B1 lead sulphide, neutral S interstitial (S_i), 32-atom host supercell by PBEsol → theoretical HOMO-LUMO gap 0.094 eV
wurtzite gallium(III) nitride, neutral O in an interstitial position (O_i), 36-atom host supercell by HSE06@PBE → theoretical maximum bandgap in the neighbourhood of the Fermi energy 3.173 eV, theoretical HOMO-LUMO gap 3.173 eV; vs observed: undoped GaN (wurtzite, P63mc): band gap 3.4 eV (optical)
barium monosilicide, (100)-oriented film, thickness ≈ 7 Å by vdW-DF-cx → electron work function 2.00 eV
orthorhombic platinum digermanide(010) slab (Pnnm), 12.4 Å slab by optB86b-vdW → electron work function 4.73 eV